monoclinic AlIn<sub>2</sub>Sc<sub>2</sub>N<sub>5</sub> (C2/m) by PET-OMat-S (machine-learned potential) => lowest zone-center optical phonon frequency (negative if imaginary) 105.2 cm⁻¹
cubic NiRuHf<sub>2</sub> (Fm-3m), (1 1 0) surface plane, 6.8 Å thick by DFT-PBE => density of states within about 0.2 eV of the Fermi energy 0.842 states/eV per atom
monoclinic VBiS<sub>2</sub>Se<sub>2</sub> (Pm), ultrathin sheet, number of layers: 1 by DFT (LDA) (remark: doubtful) => density of states within about 0.2 eV of the Fermi energy 0.302 states/eV per atom
hexagonal MoN (P6<sub>3</sub>/mmc), (10-10) surface plane, 12.3 Å thick by DFT-PBEsol => work function Φ 4.87 eV [measured: MoN (phase not stated): work function = 5.33 eV (capacitor top electrode material)]
FeNiB2 (Pmn21), (100) surface, 7.7 Å film by DFT (r2SCAN) (remark: doubtful) => work function Φ 5.14 eV
L12 Fe3Pd (Pm-3m), (111) surface, 4.3 Å film by DFT-PBE => spin polarisation near the Fermi level -76.04 %
cubic AgLi<sub>2</sub>Ge (Fm-3m), (1 1 0) surface plane, 8.7 Å thick by rev-vdW-DF2 => density of states within about 0.2 eV of the Fermi energy 0.381 states/eV per atom
tetragonal NiCoFe (I4mm) by EAM (force field) => stiffness matrix element C44 109.3 GPa, polycrystalline Poisson's ratio ν (Hill average) 0.338, aggregate compressional wave velocity V<sub>P</sub> 5.181 km/s, isotropic aggregate V<sub>S</sub> 2.561 km/s, Debye temperature from elastic constants 382.5 K [measured: NiCoFe (Fm-3m): Poisson's ratio = 0.35 (polycrystal)]
chalcopyrite GaLiTe<sub>2</sub> by WC => computed band gap 1.67 eV [measured: band gap = 2.31 eV (chalcopyrite)]
monoclinic ordered Sb<sub>2</sub>Se<sub>1.5</sub>Te<sub>1.5</sub> (Pm), ultrathin sheet, N = 2 layers by HSE06@PBE => computed lowest direct bandgap 0.624 eV
hexagonal IrMn<sub>3</sub> (P6<sub>3</sub>/mmc), (0001) surface plane, 6.0 Å thick by DFT-PBEsol (remark: doubtful) => specific surface energy 3.23 J m⁻²
rhombohedral AlGaO<sub>3</sub> (R3c) by HSE06@PBE => computed band gap 5.76 eV [measured: AlGaO3 (alloy, R-3c): band gap = 6.45 eV (film, XPS energy-loss onset)]
tetragonal ZnZr<sub>2</sub> (I4/mmm), (1 0 0) surface plane, 6.6 Å thick by DFT-PBE => avg. NN distance r<sub>NN</sub> 2.918 angstrom, vertical distance between the film's topmost and bottommost nuclei 4.948 angstrom, minimum interatomic distance 2.900 angstrom
CoIr2 (C2/c), (001) surface, 4.3 Å film by DFT-PBEsol => work function Φ 5.41 eV
trigonal Sn<sub>2</sub>AuNi (P-3m1) by RPBE => computed band gap 0.00 eV
Sc3In2N5 (C2/m), (100) surface, 13.8 Å film by DFT-PBEsol => work function Φ 5.13 eV